Computed values

Task: estimate the r2SCAN+rVV10 result for Sn-substituted perovskite BaZrO3 (4 Sn on Zr sites per 8 formula units) (unstressed P42/mmc structure, one quasi-random configuration, a ≤ b ≤ c in pseudocubic notation) (remark: not checked against measurements).
Answer: lattice constant a 4.158 Å, lattice constant b 4.158 Å, lattice constant c 4.158 Å, volume per formula unit 71.87 Å³ and mean bond angle at the anions that join octahedra 180.0 degrees

Task: estimate the DFT (LDA) result for the zinc-blende phase of Al0.67Sc0.33N in which hafnium substitutes for 2.08% of the cations and carbon for 2.08% of the anions (σ = 0, single SQS configuration, Al31Sc16HfCN47) (remark: not checked against measurements).
Answer: lattice constant a 4.511 Å

Task: estimate the DFT (LDA) result for NaTaO3 in its perovskite form (Amm2 phase, (001) film biaxially strained by +2%, pseudocubic setting with a ≤ b) (remark: not checked against measurements; its symmetry isn't settled).
Answer: lattice constant a 3.923 Å, lattice constant b 3.923 Å, lattice constant c 3.818 Å, volume per formula unit 58.78 Å³ and mean bond angle at the anions that join octahedra 158.6 degrees

Q: What does DFT-PBEsol give for Ca/Ti co-doped zinc-blende Al0.67Sc0.33N (8.33% Ca and 8.33% Ti, as fractions of cation sites) (σ = 0, single SQS configuration, Al24Sc16Ti4Ca4N48) (remark: not checked against measurements)?
A: The lattice constant a is 4.616 Å.

Task: estimate the DFT-PBEsol result for Y-doped rutile TiO2 with 2 Y replacing Ti and 1 O vacancy per 8 formula units ((110) film with in-plane lattice fixed to MoO2, most favorable arrangement found, C2 symmetry, a ≤ b in the ideal rutile frame) (remark: not checked against measurements; the rutile cell is partly reconstructed; functionals give different space groups; for one orientation of the dopants; the film keeps a shear from its dopants' order).
Answer: lattice constant a 5.160 Å, lattice constant b 5.160 Å and lattice constant c 2.779 Å

Task: estimate the DFT-PBEsol result for hexagonal Laves phase YOs2 (remark: the lattice has imaginary phonons at 295 K in one or more functionals).
Answer: lattice constant a 5.2602 Å and lattice constant c 8.784 Å
Experimentally, it has a = 5.307, c = 8.79 Å (hexagonal Laves C14, MgZn2-type, 300 K, powder XRD).

Task: estimate the DFT (LDA) result for lutetium-doped GaN, hexagonal BN-like polymorph with planarity enforced, 33.3% cation-site doping (wz (0001) in-plane lattice, ε∥ = +2%, 1 SQS, Ga32Lu16N48) (remark: not checked against measurements).
Answer: lattice constant a 3.394 Å and lattice constant c 4.773 Å

Task: estimate the DFT-PBEsol result for BaTiO3 (perovskite, 8 f.u. cell, 4 La in place of Ba, 4 Ga in place of Ti) (single SQS, fully relaxed, space group Cc, pseudocubic a ≤ b ≤ c) (remark: not checked against measurements).
Answer: lattice constant a 3.916 Å, lattice constant b 3.916 Å, lattice constant c 3.951 Å, volume per formula unit 60.60 Å³, mean bond angle at the anions that join octahedra 169.1 degrees and largest deviation of a cell angle from 90° 0.2 degrees

Q: What does DFT (LDA) give for zinc blende ZnS with Mg on 50% of the cation sites (stress-free, one quasi-random Zn24Mg24S48 cell) (remark: not checked against measurements)?
A: The lattice constant a is 5.445 Å.

Q: What does DFT-PBEsol give for polar orthorhombic (Pca21) ZrO2 with Y on 3.12% of the cation sites and Cl on 1.56% of the anion sites (stress-free, one quasi-random Zr31YO63Cl cell) (remark: not checked against measurements)?
A: The lattice constant a is 5.279 Å, the lattice constant b is 5.076 Å and the lattice constant c is 5.089 Å.

Task: estimate the DFT-PBEsol result for Na-doped zincblende ZnO (4.17% cation substitution) with charge-compensating vacancies on 2.08% of the O sites (σ = 0, single SQS configuration, Zn46Na2O47) (remark: not checked against measurements).
Answer: lattice constant a 4.570 Å

Q: What does DFT (LDA) give for (Ga, Y)-codoped AlN in the rocksalt structure (8.33% and 8.33% of cation sites, respectively) (σ = 0, single SQS configuration, Al40Ga4Y4N48) (remark: not checked against measurements)?
A: The lattice constant a is 4.120 Å.

Task: estimate the DFT (LDA) result for Pca2₁ HfO2 with 6.25% Mg on cation sites, compensated by vacancies on 3.12% of O sites ((001) layer biaxially strained by -2%, one Hf30Mg2O62 quasirandom cell, no configurational averaging) (remark: not checked against measurements).
Answer: lattice constant a 5.052 Å, lattice constant b 4.882 Å and lattice constant c 5.082 Å

Task: estimate the DFT-r2SCAN result for Sr-Sn co-doped h-BN-like GaN (4.17% Sr, 4.17% Sn of cation sites), constrained to be planar (σ = 0, single SQS configuration, Ga44Sr2Sn2N48) (remark: not checked against measurements).
Answer: lattice constant a 3.355 Å and lattice constant c 4.789 Å

Q: What does DFT-r2SCAN give for layered hexagonal Al0.67Sc0.33N (layers constrained to be planar) co-doped with 4.17% Hf on the cation sublattice and 4.17% C on the anion sublattice (σ = 0, single SQS configuration, Al30Sc16Hf2C2N46) (remark: not checked against measurements)?
A: The lattice constant a is 3.453 Å and the lattice constant c is 4.339 Å.

Task: estimate the r2SCAN+rVV10 result for zinc blende ZnO doped with Ge on 2.08% of cation sites, charge-compensated by cation vacancies on 2.08% of cation sites (σ = 0, single SQS configuration, Zn46GeO48) (remark: not checked against measurements).
Answer: lattice constant a 4.539 Å